Calculated properties

[GGA-PBEsol] monoclinic AuCu3Sn4 in P2/m, monoclinic: volume = 19.3 Å³ per atom
[GGA-PBE] BAlPSb in P3m1 (remark: without LO-TO splitting): highest Γ-point phonon frequency = 641 cm⁻¹
[GGA-PBE] orthorhombic TiTaNb2Ru4 in Amm2, orthorhombic, at a pressure of 6 GPa: electronic density of states near the Fermi level (within about 0.2 eV) = 0.924 states/eV per atom
[PET-OMAD-S (machine-learned potential)] monoclinic ZrMo5N6 in C2/m, monoclinic: lowest optical-branch frequency at the BZ center (negative for an imaginary mode) = 142.3 cm⁻¹
[GGA-PBEsol] orthorhombic Ti3Ni3Ga2B in Amm2, orthorhombic, (001)-plane biaxial strain: +1%: unit-cell parameter a = 3.013 Å, cell length b = 11.61 Å, c-axis lattice parameter = 6.553 Å, density ρ = 6.809 g/cm3, mean nearest-neighbour distance = 2.323 Å, minimum first-shell distance around Ga = 2.439 Å
[PBE+SOC] CoNiGeSi in Pmm2, +2.4% uniaxial strain along [001], other dimensions held: electronic density of states near the Fermi level (within about 0.2 eV) = 0.532 states/eV per atom, average vF = 3.055 10⁵ m/s
[GGA-PBEsol] rhombohedral YF3 in R-3c, rhombohedral: ΔE (vs. Pm-3m phase) = 0.15 meV atom⁻¹
[rev-vdW-DF2] trigonal Ge2BiGaSe5 in P3m1, trigonal: E_form = -0.30 eV/atom
[GGA-PBEsol] trigonal Ca2BiCl in P3m1, trigonal, same cell size and shape as Ca2SbCl: calculated Eg (direct) = 0.914 eV
[GGA-PBEsol] orthorhombic Pb2Al3 in Immm, orthorhombic, same cell size and shape as Ga2Al3: mean nearest-neighbour distance = 2.552 Å, Pb-site bond length averaged over the 12 nearest neighbours = 2.938 Å
[GGA-PBE] CdMgCl4 in C2/m: directionally averaged hole effective mass (harmonic mean) = 1.528 m₀
[GGA-PBE] tetragonal SnBiSbSe4 in I-4m2, tetragonal: E_form = -0.26 eV/atom
[r2SCAN+rVV10] orthorhombic AlBN2 in Pmm2, orthorhombic, at a pressure of 1.5 GPa: volume = 10.4 Å³ per atom
[LDA (VWN)] trigonal HfZrS4 in P-3m1, trigonal, uniaxial [1-100] strain of -1.6%: directionally averaged hole effective mass (harmonic mean) = 0.572 m₀
[PET-MAD-S 1.6 (machine-learned potential)] monoclinic Na2In2S3 in C2/m, monoclinic: compression modulus = 33 GPa
[GGA-PBE] wurtzite BN, (10-10) in-plane biaxial strain of -3%, no out-of-plane cell relaxation: lowest optical-branch frequency at the BZ center (negative for an imaginary mode) = 475.9 cm⁻¹
[PBE0@PBE] trigonal Ga4TeSe3 in P3m1, trigonal: calculated bandgap energy = 1.86 eV
[optB88-vdW] ZnSnSb2 in I-42d, at 2 GPa: lowest optical-branch frequency at the BZ center (negative for an imaginary mode) = 29.67 cm⁻¹
[r²SCAN] orthorhombic Ba2SrTi3O9 in Cmmm, orthorhombic, (001)-plane biaxial strain: -1%: elastic strain energy = 3.140 meV atom⁻¹, average in-plane stress (tensile positive) = -3.783 GPa
[GGA-PBEsol] NbMoSe4, freestanding sheet, -0.8% in-plane biaxial strain: electron work function = 5.50 eV
[GLLB-SC] rhombohedral K2TaNbO6 in R3m, rhombohedral, at a pressure of 6 GPa: average electron effective mass = 0.52 m₀
[r²SCAN] AlN, freestanding sheet: lowest optical-branch frequency at the BZ center (negative for an imaginary mode) = 442.4 cm⁻¹
[GGA-PBEsol] ScTaO4 in I-4m2: stiffness matrix element C13 = 123.9 GPa, stiffness matrix element C33 = 188.9 GPa, stiffness matrix element C44 = 32.50 GPa, Poisson's ratio νH in the Hill approximation = 0.358, longitudinal sound speed in the polycrystalline material = 6.408 km s⁻¹, isotropic aggregate VS = 3.012 km s⁻¹
[AM05+U] rhombohedral Li3Fe3PdO8 in R-3m, rhombohedral: net spin moment = 1.00 μB/atom
[r²SCAN] trigonal MgBe2N2 in P-3m1, trigonal: unit-cell parameter a = 2.939 Å, c-axis lattice parameter = 5.060 Å, density ρ = 3.085 g/cm3, mean nearest-neighbour distance = 1.851 Å [experiment: a = 2.955, c = 5.088 Å (diffraction)]
[GW (G0W0 from PBEsol)] orthorhombic SnHfO4 in Cmmm, orthorhombic: calculated bandgap energy = 3.73 eV
[HSE06@PBE] cubic Cs2RbBiF6 in Fm-3m, cubic: calculated bandgap energy = 6.12 eV
[PET-MAD-S 1.6 (machine-learned potential)] antiperovskite Sr3SnO in Pm-3m, cubic, uniaxial [110] strain of -2%: elastic strain energy = 3.162 meV atom⁻¹, uniaxial stress σ (positive in tension) = -1.879 GPa
[TPSS] Cu2TlSe2 in I4/mmm, on the lattice of Cu2TlTe2: electronic density of states near the Fermi level (within about 0.2 eV) = 0.522 states/eV per atom
[DFT-LDA] orthorhombic SbSI in Pnma, orthorhombic, strained +3% in shear between [010] and [100]: directionally averaged hole effective mass (harmonic mean) = 0.421 m₀, elastic strain energy = 1.060 meV atom⁻¹, tangential stress = 0.407 GPa
[r2SCAN+D3(BJ)] hexagonal WMoS2Se2 in P-6m2, hexagonal, uniaxial [1-100] strain of +0.5%: elastic strain energy = 0.279 meV atom⁻¹, uniaxial stress σ (positive in tension) = 1.022 GPa
[GGA-PBEsol] rhombohedral InAlGa2O6 in R3, rhombohedral: volume = 10.1 Å³ per atom